formula	space group	functional	volume [Å³/atom]	experimental value
Ga4SbAs3	P-43m, no. 215	CHGNet 0.3.0 (machine-learned potential)	25	-
Pt4BiSb7	R3	PET-OMat-S (machine-learned potential)	24	-
TaNbW2Si8	Cmm2	GGA-PBEsol	14	-
Sr3HfTi2O9 (strontium hafnium titanium oxide)	P-3m1, no. 164	SevenNet-l3i5 (machine-learned potential)	13	-
LuIn3	Pm-3m	GGA-PBEsol	23	volume 23.59 Å³/atom (diffraction)
Y2Sc2InN5 (yttrium scandium indium nitride)	C2/m, no. 12	PET-OMat-S (machine-learned potential)	13	-
BaSnO2 (barium tin oxide)	P21/c, no. 14	SevenNet-l3i5 (machine-learned potential)	21	-
IrPtGeSi	Pmn21, no. 31	MACE-MPA-0 (machine-learned potential)	16	-
intermetallic SrPd4Pt	Cmmm, no. 65	GGA-PBE	19	-
ScInAlN3 (scandium indium aluminum nitride)	Imm2, no. 44	PET-OMAD-S (machine-learned potential)	11	-
NaAgCO3	P63/mmc, no. 194	GGA-PBE	13	-
In3AlN4 (indium aluminum nitride)	Pm, no. 6	LDA	14	-
Pb2ZrRuO6 (lead zirconium ruthenium oxide)	I4/m, no. 87	MACE-MPA-0 (machine-learned potential)	14	-
In2Ga2AsN3	Fmm2, no. 42	GGA-PBE	17	-
Hf2ZrSnTi4O16	C2, no. 5	r²SCAN	11	-
TaVTeSe7	P1	PET-OMat-S (machine-learned potential)	23	-